Q: What does DFT (PBE) give for Nb2W3C2N3 in P-6m2?
A: The density of states within about 0.4 eV of the Fermi energy is 0.297 states/eV per atom.

Q: What does DFT (PBE) give for Ti2TaNbSi4 in Pmm2?
A: The density of states within about 0.4 eV of the Fermi energy is 0.509 states/eV per atom.

Q: What does r2SCAN meta-GGA give for Ti3MoSe4Te4 in P3m1?
A: The density of states within about 0.4 eV of the Fermi energy is 0.425 states/eV per atom.

Task: estimate the DFT (PBE) result for InSn3 in Pm-3m, no. 221 (remark: doubtful).
Answer: density of states within about 0.4 eV of the Fermi energy 0.558 states/eV per atom

Task: estimate the r2SCAN meta-GGA result for an iodine atom occupying a sulfur lattice site in La4SSe3 in Pm-3m, no. 221 (1 in 4).
Answer: density of states within about 0.4 eV of the Fermi energy 0.594 states/eV per atom

Q: What does r2SCAN meta-GGA give for Fe3Ge2HfMn3Si4 in P1, no. 1 (remark: not the ground state)?
A: The density of states within about 0.4 eV of the Fermi energy is 0.497 states/eV per atom, the spin polarization around the Fermi energy is -9.67 % and the largest on-site spin moment is 2.367 Bohr magnetons.

Task: estimate the DFT (PBE) result for In substituting for Ag in AuAg2 in P-3m1 (25% In).
Answer: density of states within about 0.4 eV of the Fermi energy 0.295 states/eV per atom

Q: What does DFT (PBEsol) give for Ge7Si in R3, no. 146?
A: The density of states within about 0.4 eV of the Fermi energy is 0.195 states/eV per atom.

Q: What does DFT-LDA give for As substituting for Si (site 3 of 4) in Ti8Si7Ge in C2/m (1 in 14)?
A: The density of states within about 0.4 eV of the Fermi energy is 0.594 states/eV per atom.

Task: estimate the DFT (PBE) result for a magnesium atom occupying an aluminum lattice site in Al3As3V2 in R32, no. 155 (8.33% Mg).
Answer: density of states within about 0.4 eV of the Fermi energy 0.568 states/eV per atom, spin polarization around the Fermi energy -4.08 %, total magnetization of the cell 10.88 Bohr magnetons and largest on-site spin moment 1.425 Bohr magnetons

Q: What does DFT (PBE) give for FeO in Fm-3m?
A: The density of states within about 0.4 eV of the Fermi energy is 0.766 states/eV per atom, the spin polarization around the Fermi energy is -89.20 % and the largest on-site spin moment is 3.619 Bohr magnetons.
In experiments on FeO (Fm-3m), the ordered moment is 4.03 μB (for Fe, for the composition Fe₀.₉₉O, at 8 K, by neutron diffraction, on a powder).

Task: estimate the DFT (PBE) result for Al2BaSi2 in Pnma, no. 62.
Answer: density of states within about 0.4 eV of the Fermi energy 0.135 states/eV per atom

Task: estimate the DFT (PBEsol) result for GeHf2 in I4/mcm, no. 140.
Answer: density of states within about 0.4 eV of the Fermi energy 0.458 states/eV per atom

Q: What does DFT (PBEsol) give for Ni substituting for Co in Fe3Co in Pmma (25% Ni) (remark: doubtful)?
A: The density of states within about 0.4 eV of the Fermi energy is 0.861 states/eV per atom.

Q: What does DFT-LDA give for a neutral titanium vacancy in TiN (titanium nitride) in I4/mmm, no. 139 (under +3% of biaxial strain in the (001) plane, 32-atom cell)?
A: The density of states within about 0.4 eV of the Fermi energy is 0.442 states/eV per atom.

Q: What does DFT-LDA give for Ge5Sn3 in P-43m, no. 215?
A: The density of states within about 0.4 eV of the Fermi energy is 0.054 states/eV per atom, the Hill shear modulus is 39.55 GPa, the Young's modulus (Voigt–Reuss–Hill average) is 96.96 GPa, the ΔE_mix vs. Fd-3m Sn and Fd-3m Ge is 52.37 meV atom⁻¹, the isotropic Poisson ratio (VRH) is 0.226 and the Vickers hardness (empirical model) is 5.972 GPa.

Task: estimate the DFT (PBE) result for TiFe in Pm-3m.
Answer: density of states within about 0.4 eV of the Fermi energy 0.406 states/eV per atom

Task: estimate the r2SCAN+D3(BJ) result for Al11La3 in C2/m, no. 12.
Answer: density of states within about 0.4 eV of the Fermi energy 0.330 states/eV per atom

Q: What does r2SCAN meta-GGA give for a neutral C vacancy in Ti2HfCN2 in P3m1 (24-atom cell)?
A: The density of states within about 0.4 eV of the Fermi energy is 0.354 states/eV per atom.

Q: What does DFT (PBEsol) give for Fe (iron) in Fm-3m, no. 225 (remark: doubtful)?
A: The density of states within about 0.4 eV of the Fermi energy is 1.647 states/eV per atom, the Hill shear modulus is 183.7 GPa, the Young's modulus (Voigt–Reuss–Hill average) is 462.6 GPa, the stiffness matrix element C11 is 463.0 GPa, the stiffness matrix element C12 is 249.1 GPa and the stiffness matrix element C44 is 263.8 GPa.
Experimentally, Fe (Im-3m) has a shear modulus of 80.26 GPa (298 K). Experimentally, Fe (α, Im-3m) has a Young's modulus of 210 GPa (293 K).

Q: What does DFT (PBE) give for Ni in Fm-3m?
A: The density of states within about 0.4 eV of the Fermi energy is 1.517 states/eV per atom, the spin polarization around the Fermi energy is -71.84 % and the largest on-site spin moment is 0.707 Bohr magnetons.
As measured, it has an ordered moment of 0.6 μB (fcc, for Ni, 0 K, neutron diffraction).

Q: What does rSCAN give for As2B5N3 in R3m, no. 160?
A: The density of states within about 0.4 eV of the Fermi energy is 0.067 states/eV per atom.

Task: estimate the DFT (PBEsol) result for a neutral palladium antisite on the arsenic site in AsCdPd5 in P4/mmm, no. 123 (28-atom cell).
Answer: density of states within about 0.4 eV of the Fermi energy 0.610 states/eV per atom

Q: What does LAK give for a neutral N interstitial in beta-MoB2 in R-3m (24-atom cell)?
A: The density of states within about 0.4 eV of the Fermi energy is 0.205 states/eV per atom.